At the HSE12 level, Co4DyLaB2C2 [Amm2] (1 + 1 superlattice) (remark: not the ground state) shows a theoretical electronic band gap of 0.00 eV.
At the B1WC level, antiperovskite Ba3SnO [Pm-3m] (remark: doubtful: the k-points may have missed a band edge, or a crossing of bands) shows a theoretical electronic band gap of 0.33 eV.
At the M08-HX level, Ir2Sn2SeS [Pc] (2 + 2 superlattice) shows a theoretical electronic band gap of 3.14 eV.
According to GLLB-SC, SnSrN2 [I-42d] has a theoretical electronic band gap of 2.69 eV.
At the PBEsol+DMFT level, V6GaNi [P-4m2] (2 + 2 superlattice) shows a theoretical electronic band gap of 0.00 eV.
According to LDA, PbSnCa2AsP [P4mm] (1 + 1 superlattice) has a theoretical electronic band gap of 0.00 eV.
At the LC-ωPBE level, GdKSeS [P2/m] shows a theoretical electronic band gap of 7.22 eV.
As measured, HgS (F-43m) has an optical gap of 0.54 eV (film, absorption edge from transmission and reflection). At the LDA level, zinc-blende HgS shows a theoretical electronic band gap of 0.00 eV.